Cd3ZnS3Te (#160) by PET-MAD-S 1.6 (machine-learned potential) -> volume 26 A^3/atom
Ca3NSb (#221), at a pressure of 1.5 GPa by PET-OMAD-S+D3(BJ) (machine-learned potential) -> volume 21 A^3/atom [measured: Ca3NSb (Pm-3m) at ambient pressure: volume 22.87 Å³/atom (diffraction)]
KLi2As (#160) by r2SCAN -> volume 25 A^3/atom
ScSnTe (P4/nmm), -0.5% biaxial strain in the (001) plane by SevenNet-0 (machine-learned potential) -> volume 25 A^3/atom
CZTSe (#121) by HISS -> volume 23 A^3/atom [measured: volume 22.93 Å³/atom (diffraction)]
W2Nb (Cmcm) by HSE06 -> volume 16 A^3/atom
Li2SrSe2 (#164) by PET-MAD-S 1.6 (machine-learned potential) -> volume 23 A^3/atom
HfTiAu2 (#99) by LDA -> volume 17 A^3/atom
In4GaP2Sb3 (#160), +2% (0001) biaxial strain by PBEsol -> volume 30 A^3/atom
chalcopyrite beryllium silicon nitride, +1% (110) biaxial strain by r2SCAN -> volume 8 A^3/atom [measured: unstrained BeSiN2 (Pna21): volume 8.36 Å³/atom (diffraction)]
Hf2NiIr (#225) by PET-OMat-S (machine-learned potential) -> volume 17 A^3/atom
inverse Heusler Fe2NiSi by HSE06 -> volume 11 A^3/atom